formula & space group & method & result & experimental value \\
\hline
cubic perovskite CaZrO$_{3}$ & - & r²SCANh & lattice constant a 4.104 angstrom & a = 4.02 Å (diffraction) \\
hexagonal Sc$_{5}$Si$_{3}$ & P6$_{3}$/mcm & LAK & lattice constant a 7.917 angstrom; lattice constant c 5.844 angstrom & a = 7.861, c = 5.812 Å (Mn5Si3 type) \\